First-principles data

## Ta4SiC2As (space group P-6m2)
r2SCAN+SOC results
cell volume per atom: 14.0 Å^3/atom

## Li<sub>2</sub>H<sub>4</sub>O<sub>2</sub>BrI (space group Pmm2, No. 25)
SevenNet-0+D3(BJ) (machine-learned potential) results
arithmetic mean of the Voigt and Reuss shear moduli: 11.85 GPa
Hill-averaged Young's modulus: 30.79 GPa
Poisson's ratio ν<sub>H</sub> in the Hill approximation: 0.299
polycrystalline longitudinal sound velocity: 3.623 km s⁻¹
polycrystalline transverse sound velocity: 1.939 km s⁻¹
elastic Debye temperature θ<sub>D</sub>: 270.6 K

## In-Zn-Ga-Al compound InZnGaAl<sub>2</sub> (space group I4mm, No. 107)
GGA-PBEsol results
electron-phonon resistivity at 300 K: 13.5 uOhm cm

## LuCoPO (space group P4/nmm, No. 129), -1.5% biaxial strain in the (001) plane
DFT-LDA results
density of states N(E) averaged over approximately E<sub>F</sub> ± 0.2 eV: 0.393 states/eV per atom
spin polarization near the Fermi level: 15.42 %
max. atomic spin moment m<sub>s</sub>: 0.363 μ_B

## kesterite MgCu<sub>2</sub>SnSe<sub>4</sub>, +3% shear strain between [110] and [001]
r²SCAN results
lowest q = 0 optical phonon frequency ν<sub>opt</sub> (minus sign if imaginary): 58.97 cm⁻¹

## Pb2Cd2SeSTe2 (space group Pm)
DFT-LDA results
formation enthalpy: -0.40 eV per atom

## lanthanum yttrium silver telluride LaYAg<sub>2</sub>Te<sub>4</sub> (space group P2<sub>1</sub>, No. 4)
GGA-PBEsol results
conduction-band effective mass: 0.54 m0

## Ag-In compound Ag<sub>3</sub>In (space group Pmm2, No. 25)
GGA-PBEsol results
cell volume per atom: 17.8 Å^3/atom
lab value: Ag3In (Pm-3m): volume = 17.79 Å³/atom (diffraction)